Task: estimate the r2SCAN result for tetragonal Ga2TiZn (space group P4/mmm).
Answer: volume per atom 15 Å3/atom

Q: What does r2SCAN give for trigonal S32Ta3V14 (space group P3m1)?
A: The volume per atom is 19 Å3/atom.

Q: What does r2SCAN give for Ge3SiO8 (space group P-421m)?
A: The volume per atom is 9 Å3/atom.

Task: estimate the r2SCAN result for hexagonal Be9N8Sc2 (space group P63/mmc).
Answer: volume per atom 8 Å3/atom

Q: What does r2SCAN give for monoclinic Ir22Nb7Zn7 (space group C2/m)?
A: The volume per atom is 15 Å3/atom.

Q: What does r2SCAN give for SrCu2O4 (space group I41/a)?
A: The volume per atom is 12 Å3/atom.

Q: What does r2SCAN give for rhombohedral Ho3Tl4 (space group R-3)?
A: The volume per atom is 26 Å3/atom.

Q: What does r2SCAN give for tetragonal Sb2Ta6W5 (space group P4/mmm)?
A: The volume per atom is 19 Å3/atom.

Task: estimate the r²SCAN+rVV10 result for monoclinic HfSe4Zr (space group C2/c).
Answer: volume per atom 27 Å3/atom

Q: What does r2SCAN give for zincblende CRu?
A: The volume per atom is 12 Å3/atom.

Q: What does r2SCAN give for monoclinic BaO4Ru (space group P21/c)?
A: The volume per atom is 17 Å3/atom.

Task: estimate the r²SCAN+D4 result for BiSb2As (space group R3m).
Answer: volume per atom 30 Å3/atom

Task: estimate the r²SCAN+U+rVV10 result for monoclinic K4Mo3O20W3 (space group P21/m).
Answer: volume per atom 15 Å3/atom

Q: What does rev-vdW-DF2 give for rhombohedral SrTe2Tl2 (space group R-3m)?
A: The volume per atom is 37 Å3/atom.

Q: What does r2SCAN give for tetragonal HgLi2S6SnZn2 (space group P-4)?
A: The volume per atom is 22 Å3/atom.

Task: estimate the r2SCAN result for orthorhombic LaO4Sc2 (space group Cmcm).
Answer: volume per atom 13 Å3/atom

Q: What does r2SCAN give for cubic Bi2Ga3La3O12 (space group Ia-3d)?
A: The volume per atom is 15 Å3/atom.

Task: estimate the HSE06+D3 result for triclinic CdHgInLiS4 (space group P-1).
Answer: volume per atom 22 Å3/atom

Task: estimate the r2SCAN result for orthorhombic Mg2N8Zr5 (space group F222).
Answer: volume per atom 12 Å3/atom

Task: estimate the r²SCAN+rVV10 result for trigonal BaNO4PSi (space group P3221).
Answer: volume per atom 14 Å3/atom

Task: estimate the r²SCANh result for Ba14AcBi6In6PaO42 (space group R-3).
Answer: volume per atom 16 Å3/atom

Task: estimate the r2SCAN result for rhombohedral N2Sb2Zr3 (space group R-3m).
Answer: volume per atom 19 Å3/atom

Q: What does r²SCAN+rVV10 give for tetragonal Co2HSb2Ti2 (space group P-42m) (spin-restricted)?
A: The volume per atom is 15 Å3/atom.

Q: What does r2SCAN give for cubic N8Sc7Zr (space group Fm-3m)?
A: The volume per atom is 11 Å3/atom.

Task: estimate the r²SCAN+rVV10 result for monoclinic PbSe2SnSrTe (space group Cm) (spin-restricted).
Answer: volume per atom 31 Å3/atom

Task: estimate the revTPSS result for tetragonal InNbRh2 (space group I4/mmm).
Answer: volume per atom 16 Å3/atom

Q: What does r2SCAN give for hexagonal La2Os3Rh (space group P63/mmc)?
A: The volume per atom is 19 Å3/atom.

Task: estimate the r²SCAN+rVV10 result for LiMgCdAlTe4 (space group I-4).
Answer: volume per atom 32 Å3/atom

Task: estimate the r2SCAN result for Sr5NiPd3Zn (space group Cmc21).
Answer: volume per atom 28 Å3/atom

Experiment gives GaSe2Tl (I4/mcm) a volume of 26.01 Å³/atom (diffraction).
Task: estimate the r²SCAN+rVV10 result for tetragonal GaSe2Tl (space group I4/mcm).
Answer: volume per atom 26 Å3/atom

Q: What does r2SCAN give for tetragonal HgTaTiW3 (space group P4/nmm)?
A: The volume per atom is 17 Å3/atom.

Q: What does r2SCAN give for tetragonal Ag2CuNbTe4 (space group P-42m)?
A: The volume per atom is 31 Å3/atom.